Computed values

crystal	space group	case	measured	theory	remark	E_vac − E_VBM [eV]
BN	P6̄m2, No. 187	2D sheet, 1 layer	-	rVV10	-	5.84
KH	Fm3̄m, No. 225	(001) facet, 5.6 Å film	-	revPBE	-	3.70
WTeO6	R-3	(10-10) surface, 5.9 Å film	-	GGA-PBEsol	-	8.56
rock salt AgBr	-	(001) facet, 14.6 Å film	AgBr (Fm-3m): ionisation energy = 6 eV (photoemission threshold)	PBE+D3(BJ)	-	5.30
3R-MoS₂	-	2D sheet, 3 layers	MoS2 (2H monolayer, P63/mmc): ionisation energy = 6.02 eV (monolayer, UPS)	rev-vdW-DF2	doubtful	5.54
GaS	R-3m	sheet, 4 layers	GaS (P63/mmc): ionisation energy = 6.5 eV (ultraviolet photoemission in ultrahigh vacuum)	PBEsol+D3(BJ)	-	5.69
Ge	-	(001) facet, 4.3 Å film, hydrogen-capped	-	r2SCAN+D3(BJ)	-	5.59
CdHgSeTe	R3m	(11-20) surface, 6.7 Å film	-	GGA-PBEsol	-	5.26
ordered MgS₀.₅Se₀.₅	P3m1, No. 156	(112̄0) facet, 6.2 Å film	-	HSE06@PBE	-	6.78
wurtzite AlAs	-	(101̄0) facet, 10.5 Å film	AlAs (F-43m): ionisation energy = 6 eV	GGA-PBE	-	5.34
ordered In₀.₅Al₀.₅As₀.₅Sb₀.₅	R3m, No. 160	(112̄0) facet, 6.5 Å film	-	PBE+D3	-	4.79
In2Ga3As5	R3m	(11-20) surface, 4.1 Å film	-	LDA	-	5.26
InGaSeTe	R3m	sheet, 2 layers	-	HSE06@PBE	doubtful	5.16
β-Si₃N₄	P6₃/m, No. 176	(0001) facet, 7.3 Å film	-	PBEsol+D3(BJ)	-	5.83
MgSnN₂	R3m, No. 160	(112̄0) facet, 8.4 Å film	-	GGA-PBE	-	4.69
LiGaS₂	-	(112̄0)-oriented film, about 8 Å thick (on the ordered crystal's own axes)	-	PBE0@PBE	-	7.20
ordered Si₀.₅Ge₀.₅O₂	P4̄2₁m, No. 113	(100) facet, 8.7 Å film	-	GGA-PBE	-	8.35
SnSi₅	P3m1, No. 156	(112̄0) facet, 7.9 Å film, hydrogen-capped	-	HSEsol	-	5.12
Pb₄CdSTe₄	R3m, No. 160	(112̄0) facet, 6.6 Å film	-	GGA-PBEsol	-	4.53
Ga₂AlP₃	-	(010)-oriented film, about 12 Å thick ({110} on the underlying cubic axes)	-	r²SCAN	-	5.82
GaSe	-	2D sheet	-	LDA	-	5.84
alpha-quartz SiO2	P3221	(0001) surface, 12.7 Å film	SiO2 (amorphous): ionisation energy = 9.4 eV	PBEsol+D3(BJ)	-	8.36
ordered GaTe₀.₅Se₀.₂₅S₀.₂₅	Pm, No. 6	2D sheet, 2 layers	-	r²SCAN	doubtful	5.49
RbAsF₆	R3̄, No. 148	(112̄0) facet, 7.6 Å film	-	LDA	-	9.45